Q: What does PET-OMAD-S (machine-learned potential) give for trigonal ordered Sn0.25Si0.75 (space group #156)?
A: The atomic volume is 23 Å³/atom.

Q: What does GFN1-xTB (tight binding) give for zincblende Sn0.5Ge0.5?
A: The atomic volume is 28 Å³/atom.

Task: estimate the DFT (LDA) result for 2H-copper gallium oxide (space group #194).
Answer: atomic volume 11 Å³/atom
Experimentally, CuGaO2 (R-3m) has a volume of 11.32 Å³/atom (diffraction).

Task: estimate the DFT-PBE result for monoclinic Ga5AlN4P2 (space group #8) (biaxially strained by -2% in the (001) plane).
Answer: atomic volume 14 Å³/atom

Task: estimate the SevenNet-l3i5 (machine-learned potential) result for Nb2WMo3 (space group Cmm2).
Answer: atomic volume 17 Å³/atom

Q: What does CHGNet 0.3.0 (machine-learned potential) give for trigonal RhPt2 (space group #164) (biaxially strained by +1.5% in the (0001) plane)?
A: The atomic volume is 15 Å³/atom.

Task: estimate the MACE-MPA-0 (machine-learned potential) result for SrLaAlO4 (space group I4mm).
Answer: atomic volume 13 Å³/atom

Q: What does PET-OMat-S (machine-learned potential) give for tetragonal TiVO4 (space group #119)?
A: The atomic volume is 12 Å³/atom.

Q: What does rev-vdW-DF2 give for hexagonal MoVSe4 (space group #187)?
A: The atomic volume is 20 Å³/atom.

Task: estimate the PET-OMat-S (machine-learned potential) result for monoclinic BaNi2As2 (space group #12).
Answer: atomic volume 20 Å³/atom

Task: estimate the CHGNet 0.3.0 (machine-learned potential) result for tetragonal SrCaVO4 (space group #107).
Answer: atomic volume 13 Å³/atom

Q: What does DFT-PBEsol give for tetragonal ZrTaPtZn (space group #99)?
A: The atomic volume is 17 Å³/atom.

Task: estimate the rev-vdW-DF2 result for orthorhombic ScHO2 (space group #36).
Answer: atomic volume 11 Å³/atom

Q: What does DFT-PBEsol give for monoclinic MnFe3Co4 (space group #8) (biaxially strained by +2.4% in the (001) plane)?
A: The atomic volume is 11 Å³/atom.

Q: What does MEAM (force field) give for L10 NiPt?
A: The atomic volume is 13 Å³/atom.

Q: What does DFT-PBEsol give for hexagonal PrFeNi4 (space group #187)?
A: The atomic volume is 13 Å³/atom.

Q: What does AM05 give for trigonal ordered Cd0.5Zn0.5O (space group #156)?
A: The atomic volume is 14 Å³/atom.

Q: What does GFN1-xTB (tight binding) give for tetragonal silver(I) iodide (remark: doubtful: it relaxed to a cell whose proportions differ from the given one's by over 8%)?
A: The atomic volume is 31 Å³/atom.
As measured, AgI (P6mm) has a volume of 34.45 Å³/atom (diffraction).

Q: What does MACE-MPA-0 (machine-learned potential) give for Ga5AlP6 (space group P3m1) (-0.5% uniaxial strain along [1-100])?
A: The atomic volume is 21 Å³/atom.

Task: estimate the AM05 result for hexagonal LiCaP (space group #189) (biaxially strained by -1% in the (0001) plane).
Answer: atomic volume 19 Å³/atom

Task: estimate the DFT-r2SCAN result for monoclinic ordered Ge0.25Si0.75 (space group #12) (at 2 GPa).
Answer: atomic volume 20 Å³/atom

Task: estimate the GFN1-xTB (tight binding) result for monoclinic In2Ga3AlP6 (space group #8) (biaxially strained by +1.6% in the (100) plane).
Answer: atomic volume 24 Å³/atom

Task: estimate the r2SCAN+D3(BJ) result for tetragonal Ca4CI4 (space group #139) (at 4.5 GPa).
Answer: atomic volume 27 Å³/atom

Task: estimate the DFT-PBE result for hexagonal indium(III) nitride (biaxially strained by +1% in the (0001) plane).
Answer: atomic volume 16 Å³/atom
Measurements on unstrained InN (P63mc) find a volume of 15.39 Å³/atom (diffraction).